First-principles data

PbLaAlS₄ (P2₁) was studied in r2SCAN, where its V/N equals 26.4 Å³/atom. LaPdSi (P-6m2) was studied in PBEsol, where its V/N equals 21.8 Å³/atom. LuCd₂ (P6/mmm) was studied in r2SCAN, where its V/N equals 23.1 Å³/atom. Within r2SCAN+rVV10, NaAgO₂ (Pnma) is found to have a V/N of 12.5 Å³/atom. Within r2SCAN, Sb₂S₃ (C2/m) is found to have a V/N of 27.0 Å³/atom. When Sb2S3 (Pnma) is measured, the volume is 24.36 Å³/atom (diffraction). Within r2SCAN+rVV10, Sr₂ZnO₂I₂ (C2/m) is found to have a V/N of 24.3 Å³/atom. Within r2SCAN, BaCaSi (Pnma) is found to have a V/N of 33.1 Å³/atom. ICl (P4/mnc) (non-spin-polarized) was studied in r2SCAN+D4, where its V/N equals 36.9 Å³/atom. In experiments on ICl (P21/c), the volume is 35.72 Å³/atom (diffraction). Within r2SCAN+rVV10, Hf3Te2 (I4/mmm) is found to have a V/N of 24.8 Å³/atom. Within r2SCAN, Y2CrO6 (C2/c) is found to have a V/N of 12.3 Å³/atom. Ra₂PdZrO₆ (R3m) was studied in r2SCAN, where its V/N equals 15.3 Å³/atom. Within r2SCAN, RbHClF (Cm) is found to have a V/N of 25.1 Å³/atom.